Calculated properties

Compound; Symmetry; System; Method; Remark; Result; experimental value
SiGe7; P3m1; -1.5% uniaxial strain along [0001]; LDA; without LO-TO splitting; maximum zone-center phonon frequency (no LO-TO splitting) 393 cm^-1; -
cubic perovskite BaFeO3; -; no spin; r2SCAN; -; energy relative to the ferromagnetically initialized state 1841 meV per Fe atom; -
O4 Si1 Zr1; F-43m, cubic; -; MACE-MPA-0 (machine-learned potential); -; mean atomic volume 24.1 Å³/atom; O4 Si1 Zr1 (I41/amd): volume 10.88 Å³/atom (diffraction)
Co2 Ge1 Lu1 Sn1; I4mm, tetragonal; -; PET-OMat-S (machine-learned potential); -; second-order elastic constant C44 53.80 GPa; -
Mo1 S1 Te1; R3m, rhombohedral; +1% uniaxial strain along [1-100]; PET-OMat-S+D3(BJ) (machine-learned potential); -; lowest zone-center optical phonon frequency (negative if imaginary) 160.7 cm^-1; -
CdSnO2; P4mm; -; PBE+D3(BJ); -; computed band-gap energy 0.52 eV; -
S4 Sn1 Zr1; -; 2D slab, +1.5% uniaxial strain in its plane, at right angles to a shortest lattice vector; PBEsol; -; CBM depth below vacuum 6.32 eV; -
Hf1 S1 Se1; P-3m1, trigonal; -; r2SCAN+rVV10; -; mean atomic volume 23.7 Å³/atom; -
Ag3 I2 Na3 O2; P-4m2, tetragonal; -; MACE-MPA-0 (machine-learned potential); -; mean atomic volume 20.5 Å³/atom; -
SnZnO2; R3m; -; PBEsol; -; computed band-gap energy 0.00 eV; -
Al1 B2; P6/mmm, hexagonal; -4.5% biaxial strain in the (0001) plane; PBE; -; lowest zone-center optical phonon frequency (negative if imaginary) 333.6 cm^-1; -
Ga1 Ge2 Sc1 Te5; P3m1, trigonal; -; rev-vdW-DF2; -; mean atomic volume 27.8 Å³/atom; -
Co3 Ni2 Si10; C2/m, monoclinic; -; LDA; -; electronic DOS in a window of about ±0.4 eV centered on the Fermi energy 0.215 states/eV per atom; -
Co3 Fe2 Ni3; P4mm, tetragonal; +3% biaxial strain in the (001) plane; PBEsol; -; computed band-gap energy 0.00 eV; -
Al1 B1 Ba1 F2 O3; P-62c, hexagonal; -0.5% biaxial strain in the (0001) plane; PBEsol; -; electron band mass 0.45 m_0; -
BaCaTi2O6; P4mm; -1.5% biaxial strain in the (001) plane; rigid-ion Morse (force field); doubtful: it relaxed to a cell whose proportions differ from the given one's by over 8%; "strain energy per atom 4.581 meV per atom; average in-plane stress (σxx + σyy)/2 (tensile > 0) -4.123 GPa"; -